Calculated properties

GaAl2N3 [Imm2], at 6 gigapascals by PET-MAD-S 1.6 (machine-learned potential) => cell volume per atom 10.4 Å3/atom
Ti2TaSn [Cmcm] by rev-vdW-DF2 => cell volume per atom 18.2 Å3/atom
CaHg2ZnS4 [P3m1] by PET-OMAD-S (machine-learned potential) => cell volume per atom 24.8 Å3/atom
CaZn2Si2 [I4/mmm] by PET-MAD-S 1.6 (machine-learned potential) => cell volume per atom 17.8 Å3/atom
LaAuSb [P3m1] by PET-MAD-S 1.6 (machine-learned potential) => cell volume per atom 27.4 Å3/atom; vs expt.: LaAuSb (P63/mmc): volume = 26.13 Å³/atom (295 K, diffraction)
LiPdAl2 [Fm-3m] by MS0 => cell volume per atom 13.8 Å3/atom; vs expt.: volume = 13.81 Å³/atom (diffraction)
ordered GaP0.5As0.25Sb0.25 [P3m1], -1% [1-100] uniaxial strain by PET-OMat-S (machine-learned potential) => cell volume per atom 23.6 Å3/atom
SrAlZn2Si2 [P-3m1] by DFT (LDA) => cell volume per atom 18.1 Å3/atom
NbNi2Si2 [Fmmm] by HISS => cell volume per atom 12.5 Å3/atom
Cd5OSe4 [I-4m2] by DFT-r2SCAN => cell volume per atom 25.6 Å3/atom
TiTa2W [C2] by BEEF-vdW => cell volume per atom 17.4 Å3/atom
Sr3FeCu2O6 [C2/m] by PET-OMat-S (machine-learned potential) => cell volume per atom 13.7 Å3/atom
V2W [P-3m1] by DFT-HSE06 => cell volume per atom 14.0 Å3/atom
Ca6MgCd3Ga2 [I4mm] by r2SCAN-L => cell volume per atom 26.7 Å3/atom
In4AlN2As3 [R3m] by PET-OMAD-S (machine-learned potential) => cell volume per atom 21.5 Å3/atom
In5Ga2Sb3As4 [R3m], -3.6% [0001] uniaxial strain by BEEF-vdW => cell volume per atom 30.9 Å3/atom
Sc3HfCu2 [P4/mmm] by DFT-PBEsol => cell volume per atom 18.4 Å3/atom
VGeS4 [I41md] by HSE12s => cell volume per atom 18.5 Å3/atom
CaLaNiCu [Amm2], -4.5% [001] uniaxial strain by DFT-r2SCAN => cell volume per atom 22.9 Å3/atom
W2VSi2C5 [P3m1] by DFT-PBEsol => cell volume per atom 11.4 Å3/atom
Ca2SeF2 [Fmmm] by PET-MAD-S 1.6+D3(BJ) (machine-learned potential) => cell volume per atom 17.4 Å3/atom
germanium(IV) oxide [Cmc2_1] by BEEF-vdW => cell volume per atom 11.9 Å3/atom; vs expt.: GeO2 (P42/mnm): volume = 9.21 Å³/atom (diffraction)
delafossite ScCuO2 [R-3m] by DFT-HSE06 => cell volume per atom 12.8 Å3/atom; vs expt.: volume = 12.75 Å³/atom (diffraction)
ScSbO4 [Cmmm], -3% biaxial strain in the (010) plane by DFT-PBEsol => cell volume per atom 11.3 Å3/atom